Computed values

Calculations on NaMgPd3Pt3AlSi3 in Cm with r2SCAN yield an average volume per atom of 16.6 Å³/atom.

In experiments on CdIn2Te4 (I-4), the density is 5.9 g/cm³ (defect chalcopyrite). With r2SCAN+rVV10, we obtain for defect chalcopyrite CdIn2Te4 in I-4 a crystal density of 5.73 g cm⁻³, an energy above the lowest-energy combination of other phases of -18 meV/atom and an E_coh of 2.85 eV/atom.

With r2SCAN+rVV10, we obtain for a (0001)-oriented surface of Na2SeS in P-6m2 a surface energy γ of 0.48 J m-2.

Calculations on a (1 3 0)-oriented surface of HfV2N3 in Immm with r2SCAN yield a surface energy γ of 1.60 J m-2.

With r2SCAN, we obtain for PtAg2F in R3m an average volume per atom of 14.6 Å³/atom.

With HSE06, we obtain for Mg3ZnO4 in Cmmm an E_form of -2.46 eV/atom.

With PBEsol, we obtain for CsRbSiTe3 in P-1 an average volume per atom of 41.6 Å³/atom.

With r2SCAN, we obtain for Rb3VO4 in P213 an average volume per atom of 20.0 Å³/atom.

Calculations on a (01-12)-oriented surface of BaBeO2 in R-3c with r2SCAN yield a surface energy γ of 0.66 J m-2.

Calculations on NaW2O5(AsO4) in P212121 with HSE06 yield a computed Eg of 3.25 eV.

With r2SCAN, we obtain for TiV4WAg2 in P4/nmm (remark: the magnetic order is undecided) a maximum local moment m_max of 0.68 μ_B, a saturation magnetic polarisation Js of 0.00 T, an absolute value of the spin polarization at EF of 0.00 % and a lowest energy among non-FM spin configurations, referenced to FM of -2 meV per magnetic atom.

Calculations on Mg2CdSe3 in Cc with r2SCAN+rVV10 yield a crystal density of 4.11 g cm⁻³, an energy above the lowest-energy combination of other phases of 17 meV/atom and an E_coh of 3.39 eV/atom.

Calculations on CaCoSi2 in Pbcm with r2SCAN yield a bulk elastic modulus of 111 GPa.

In experiments on Rb2BaMo2O8 (R-3m), the optical gap is 4.4 eV (UV/Vis-NIR absorption edge). With r2SCAN+rVV10, we obtain for Rb2BaMo2O8 in R-3m a computed Eg of 4.92 eV.

With r2SCAN, we obtain for a neutral vacant nitrogen site in Ca3B2N4 in R-3m (μ_N at the N-rich limit) an E_form of 4.31 eV.

Calculations on MgHg4Te5 in I-4m2 with the study of doping limits (r2SCAN+rVV10, against HSE06's band edges) yield an n-type doping limit (E_CBM − EF) of -0.42 eV, a p-type pinning level E_pin − E_VBM of -0.12 eV and a lower of the n-type and p-type doping limits of -0.42 eV.